DFT results

DFT (PBEsol) predicts that CdSSe4Zn4 [Imm2, orthorhombic] (+2.4% shear deformation between [001] and [100]) has a computed band gap Eg of 1.09 eV.

PET-MAD-S 1.6+D3(BJ) (machine-learned potential) predicts that S8Se2Sn4Ti [P3m1, trigonal] has a lowest zone-center optical phonon frequency (negative if imaginary) of 15.44 cm⁻¹.

PBE+U gives NaMnTi2F11 [C2/m] an E_f of -3.50 eV/atom.

B3LYP predicts that cubic BaF2 [Fm-3m] has a computed minimum direct energy gap of 9.199 eV. In the lab, it shows a smallest direct gap of 11.0 eV (fluorite, single crystal, Γ15-Γ1 interband transition, above exciton peak, reflection spectra).

PET-MAD-S 1.6 (machine-learned potential) gives MgN2Si [P3m1, trigonal] (lattice parameters set to MgGeN2 values) (remark: without LO-TO splitting) a top zone-centre optical mode of 1003 cm⁻¹. Experiment gives unstrained MgN2Si (wurtzite-derived orthorhombic, Pna21) a highest zone-centre phonon of 1026 cm⁻¹ (powder, Raman).

DFT (PBEsol) predicts that LaLuO3 [P3m1, trigonal] has a cell parameter a of 3.729 Å, a lattice parameter c of 5.855 Å, a theoretical density of 8.522 g/cm3, an average distance from each atom to its closest neighbor of 2.255 Å, a d_min(La–first shell) of 2.320 Å and a largest La–ligand distance in the first coordination shell of 2.622 Å.

rev-vdW-DF2 predicts that ordered MoS0.25Te1.75 [Pm, monoclinic] (+1.2% shear deformation between [100] and [001]) has a strain energy Es of 0.201 meV/atom and a σ_shear of 0.224 GPa.

DFT (PBEsol) predicts that BeHgS2 [P4/mmm, tetragonal] has an E_f of -0.03 eV/atom.

DFT (PBEsol) predicts that AlO6Sr2Ta [P4/mmm, tetragonal] has a G_VRH of 118.5 GPa, a modulus of elasticity (Hill average) of 291.9 GPa, a c11 of 380.1 GPa, a c12 of 95.46 GPa and a c13 of 99.34 GPa.

HSE06@PBE gives Li2CdZnF6 [R3] (-0.5% biaxial strain in the (11-20) plane) a computed minimum direct energy gap of 6.303 eV.

hybrid DFT (HSE06) predicts that Ga2LiNaTe4 [P-42c, tetragonal] has a computed band gap Eg of 1.63 eV.

TPSS gives ordered PbS0.5Se0.5 [R-3m, rhombohedral] (+1.5% (0001) biaxial strain) a computed minimum direct energy gap of 0.460 eV. In experiments on unstrained PbS0.5Se0.5 (alloy, Fm-3m), the band gap is 0.33 eV (300 K).